Simulation summary

1. LiTlMoO4 (Cm): r²SCAN cell volume per atom 17.9 Å³/atom
2. Ca2IP (R-3m): r2SCAN+rVV10 cell volume per atom 29.2 Å³/atom [measured: volume = 29.75 Å³/atom (diffraction)]
3. Ac2MnNiO6 (P-3m1): r2SCAN+U cell volume per atom 12.2 Å³/atom
4. CsLuMnSe3 (Cmcm): r2SCAN+rVV10 cell volume per atom 29.2 Å³/atom
5. Pb2Pt (Pa-3): r²SCAN cell volume per atom 25.9 Å³/atom
6. O3SbTl (P63mc): r2SCAN+rVV10 cell volume per atom 18.1 Å³/atom [measured: O3SbTl (P6322): volume = 17.40 Å³/atom (diffraction)]
7. RbAgCuF6 (C2/c): r²SCAN cell volume per atom 15.3 Å³/atom
8. Li2NdSi2 (P4/mmm): PBE cell volume per atom 19.5 Å³/atom
9. CClEuO2 (C2/m): r²SCAN cell volume per atom 15.5 Å³/atom
10. Br2CCu2O3 (C2): HSE06 cell volume per atom 17.8 Å³/atom
11. Rb2S4Zn3 (Ibam): HSE06 cell volume per atom 24.6 Å³/atom
12. Ag2S4SnTl2 (Ibam): r²SCAN cell volume per atom 25.4 Å³/atom
13. alfredopetrovite (Al2(SeO3)3·6H2O): r2SCAN+rVV10 cell volume per atom 10.8 Å³/atom
14. LaFeH5 (Immm): PBE cell volume per atom 8.9 Å³/atom
15. delafossite YCuO2 (R-3m): r²SCAN cell volume per atom 15.3 Å³/atom
16. strontium metatantalate (SrTa2O6) (P4/mmm): PBEsol cell volume per atom 13.6 Å³/atom [measured: SrTa2O6 (Pnma): volume = 13.12 Å³/atom (diffraction)]
17. YIr4B4 (P42/nmc), no spin: r²SCAN cell volume per atom 11.9 Å³/atom
18. Ca2MgSnN (P4/mmm): r2SCAN+rVV10 cell volume per atom 20.9 Å³/atom
19. Eu3Lu3N4O2 (P4/mmm): r²SCAN cell volume per atom 14.7 Å³/atom
20. CeLiMn4 (F222): r²SCAN cell volume per atom 19.4 Å³/atom
21. CsLiHg2Br6 (I4/mcm): r2SCAN+rVV10 cell volume per atom 37.5 Å³/atom
22. Pd2SbSe3 (P21): r²SCAN cell volume per atom 21.1 Å³/atom
23. CrO3V (R-3): PBE cell volume per atom 9.9 Å³/atom
24. B6TaTiZr (P6mm): r²SCAN cell volume per atom 9.3 Å³/atom